Simulation summary

formula	space group	system	theory	remark	result	expt.
marcasite-type iron diselenide	-	-	r²SCAN	-	V/N 16.4 Å^3/atom	volume = 16.52 Å³/atom (198 K, diffraction)
Ti$_{9}$Mo$_{3}$Al$_{4}$	Pmm2	-	r²SCAN	-	crystallographic density D$_{x}$ 5.31 g/cm^3; energy relative to the most stable decomposition products 7 meV per atom; crystal binding energy relative to isolated atoms 4.93 eV atom⁻¹; Fermi-level density of states 0.85 per eV per atom	-
C$_{28}$H$_{26}$O$_{4}$N$_{8}$S$_{14}$	P-1	-	HSE06+D3	-	heat of formation 0.01 eV atom⁻¹	-
Ta$_{2}$Co$_{9}$Si	P-3m1	double counting: fixed, bands: r2scan, kelvin: 600	r2SCAN+DMFT at 600 K with a fixed double counting	-	DMFT magnetic-ion character of the band-edge states (lesser of the two edge values, 0 if there is no gap or a broad band defines it) 0.00 %	-
neodymium orthoferrite (NdFeO$_{3}$)	-	-	r2SCAN+U	-	bulk modulus K 184 GPa	-
Ni$_{2}$Fe$_{2}$O$_{3}$(SeO$_{3}$)$_{2}$	P321	-	r2SCAN+U+rVV10	-	G-modulus 36 GPa; modulus of elasticity in tension 91 GPa	-
N2S3Cl	Pbca	-	HSE06	-	calculated smallest direct gap 1.84 eV	-
CrMn$_{2}$Pd	I-4m2	-	r²SCAN	-	maximum magnetic moment on an individual atom 3.93 μ_B; volume magnetization μ$_{0M}$ 0.85 T; abs((N_↑ − N_↓)/(N_↑ + N_↓)) at E$_{F}$ 26 %; energy of the lowest non-ferromagnetic order relative to the ferromagnetic state -474 meV per magnetic atom	-
AgZn$_{2}$InSe$_{4}$	I-4	light: sun, lifetime: 1, gap: own, bands: semilocal, shift: 0.58	a device simulation on DFT inputs	with an input set by hand	solar-to-electric conversion efficiency 17.6 %; open-circuit voltage (V$_{OC}$) in sunlight 0.72 V; short-circuit current density J$_{sc}$ normalized to solar irradiance 322 mA/W; fill factor (FF) under sunlight 76 %	-
Cu2ZnO4	Fd-3m	-	r2SCAN+U	-	V/N 10.1 Å^3/atom	-
NdPd3H4	P-42_1m	-	r2SCAN+rVV10	-	V/N 10.8 Å^3/atom	-
NaLiCdGe	Pnma	(100) surface	r²SCAN	-	surface energy σ 0.33 J/m2	-
LiBa$_{2}$Al(BF$_{4}$)$_{2}$F$_{6}$	R3	(10-14) surface	r²SCAN	-	surface energy σ 0.42 J/m2	-
SmScFe$_{2}$Si$_{2}$	P4/nmm	-	r²SCAN	-	G-modulus 53 GPa; modulus of elasticity in tension 133 GPa	-
SrLaCrRuO$_{6}$	P2/c	-	r²SCAN	-	crystallographic density D$_{x}$ 6.61 g/cm^3; crystal binding energy relative to isolated atoms 5.86 eV atom⁻¹	-
KNa2P	Fm-3m	-	LAK	-	total magnetic moment per atom 0.00 μ_B/atom	-